{"formula": "InLiTe2", "sg": "I-42d", "case": "cell parameters taken from LiGaTe2", "xc": "GGA-PBEsol", "calculated minimum vertical band gap [eV]": 1.643, "lab value": "unstrained InLiTe2 (chalcopyrite, I-42d): band gap = 1.46 eV"}
{"formula": "stannite-type SnHgCu2Se4", "case": "uniaxial strain ε = +1.5% along [001]", "xc": "r2SCAN0", "calculated minimum vertical band gap [eV]": 1.136, "lab value": "unstrained SnHgCu2Se4 (tetragonal, I-42m): band gap = 0.17 eV"}
{"formula": "HfZrPb2O6", "sg": "Pmm2", "xc": "GGA-PBE", "calculated minimum vertical band gap [eV]": 2.462}
{"formula": "ZnCdMg4O6", "sg": "P2/m", "case": "P = 12 GPa", "xc": "HSE06@PBE", "calculated minimum vertical band gap [eV]": 4.660}
{"formula": "PtSn3S5Se3", "sg": "Pm", "xc": "r2SCANh", "calculated minimum vertical band gap [eV]": 1.428}
{"formula": "CdSnO2", "sg": "P4mm", "case": "cell parameters taken from SnZnO2", "xc": "optB88-vdW", "calculated minimum vertical band gap [eV]": 1.041}
{"formula": "β-InSe", "sg": "P63/mmc", "case": "+0.5% biaxial strain in the (0001) plane", "xc": "HSE06@PBE", "calculated minimum vertical band gap [eV]": 0.893, "lab value": "unstrained InSe (P63/mmc): band gap = 1.34 eV (12 K, photoluminescence)"}
{"formula": "SnZnO3", "sg": "R32", "case": "P = 5 GPa", "xc": "PBE0@PBE", "calculated minimum vertical band gap [eV]": 3.975, "lab value": "SnZnO3 (R-3) at ambient pressure: optical gap = 3.7 eV (at an unstated temperature, by optical absorption)"}
{"formula": "K2Se3", "sg": "Cmc21", "xc": "HSE06@PBE", "calculated minimum vertical band gap [eV]": 1.397}
{"formula": "TiHfPb2O6", "sg": "R3m", "xc": "LAK", "calculated minimum vertical band gap [eV]": 3.338}
{"formula": "SnHfS3Se", "sg": "P3m1", "case": "uniaxial strain ε = -1.2% along [1-100]", "xc": "HSE", "calculated minimum vertical band gap [eV]": 2.267}
{"formula": "HfGeSi2O8", "sg": "I-4m2", "case": "(110) in-plane biaxial strain of +2%", "xc": "MS2", "calculated minimum vertical band gap [eV]": 1.659}
{"formula": "orthorhombic GeS", "xc": "LDA (VWN)", "calculated minimum vertical band gap [eV]": 1.087, "lab value": "smallest direct gap = 1.7 eV (single crystal, 20 K, photoreflectance)"}
{"formula": "3C-SiC", "sg": "F-43m", "case": "-2% biaxial strain in the (111) plane", "xc": "GGA-PBEsol", "calculated minimum vertical band gap [eV]": 4.307, "lab value": "unstrained SiC (cubic, F-43m): smallest direct gap = 6.0 eV (300 K)"}
{"formula": "Sn2S3Se", "case": "2D form", "xc": "GGA-PBE", "calculated minimum vertical band gap [eV]": 1.157}
{"formula": "cubic TiPbO3", "sg": "Pm-3m", "xc": "GGA-PBEsol", "calculated minimum vertical band gap [eV]": 1.558}
{"formula": "PbAs2O6", "sg": "P-31m", "xc": "HSE", "calculated minimum vertical band gap [eV]": 3.801}
{"formula": "Ga2ScN3", "sg": "P63mc", "case": "on the lattice of Ga2AlN3", "xc": "HSE", "calculated minimum vertical band gap [eV]": 3.964}
{"formula": "1T-HfS2", "sg": "P-3m1", "case": "(0001) in-plane biaxial strain of -0.5%", "xc": "GW (G0W0 from PBE)", "calculated minimum vertical band gap [eV]": 2.783}
{"formula": "beta-Si3N4", "sg": "P63/m", "case": "P = 10 GPa", "xc": "RPBE", "calculated minimum vertical band gap [eV]": 4.660, "lab value": "Si3N4 (Fd-3m) at ambient pressure: band gap = 4.85 eV (powder, soft X-ray emission and absorption)"}
{"formula": "alpha-GeTe", "case": "(0001) in-plane biaxial strain of +0.8%", "xc": "HSE06@PBE", "calculated minimum vertical band gap [eV]": 0.785}
{"formula": "NbTaLi2O6", "sg": "I4mm", "case": "+1.5% biaxial (001) strain at constant perpendicular cell length", "xc": "GW (G0W0 from PBE)", "calculated minimum vertical band gap [eV]": 3.429}
{"formula": "ZrCl2", "case": "2D form", "xc": "GGA-PBEsol", "calculated minimum vertical band gap [eV]": 0.573}
{"formula": "zinc-blende InP", "sg": "F-43m", "case": "+2% biaxial strain in the (001) plane", "xc": "GW (G0W0 from PBE)", "calculated minimum vertical band gap [eV]": 0.642, "lab value": "unstrained InP (cubic (-43m), F-43m): band gap = 1.35 eV"}
{"formula": "NaKO", "sg": "F-43m", "case": "P = 15 GPa", "xc": "GW (G0W0 from PBE)", "calculated minimum vertical band gap [eV]": 4.874}
{"formula": "SnTi2ZrS8", "sg": "C2/m", "xc": "r2SCAN+rVV10", "remark": "doubtful: the gap is so narrow that the bands may be crossed or inverted", "calculated minimum vertical band gap [eV]": 0.492}
{"formula": "TiSbI", "sg": "P3m1", "case": "at 1 GPa", "xc": "HSE", "calculated minimum vertical band gap [eV]": 0.865}
{"formula": "Cs2MgH2F2", "sg": "I4/mmm", "xc": "HSE06@PBE", "calculated minimum vertical band gap [eV]": 4.957}
{"formula": "sinoite (Si2N2O)", "case": "(010) in-plane biaxial strain of -3%", "xc": "LDA", "calculated minimum vertical band gap [eV]": 5.632}
{"formula": "GeSi5N8", "sg": "Pm", "case": "uniaxial strain ε = -1% along [010]", "xc": "LAK", "calculated minimum vertical band gap [eV]": 5.208}
{"formula": "Sn3GeO8", "sg": "I-42m", "case": "+2.4% biaxial (001) strain at constant perpendicular cell length", "xc": "GGA-PBEsol", "calculated minimum vertical band gap [eV]": 0.577}
{"formula": "TiSrO3", "sg": "Amm2", "case": "uniaxial strain ε = -3% along [001]", "xc": "r²SCAN", "calculated minimum vertical band gap [eV]": 2.417, "lab value": "unstrained TiSrO3 (perovskite, Pm-3m): smallest direct gap = 3.75 eV (ellipsometry)"}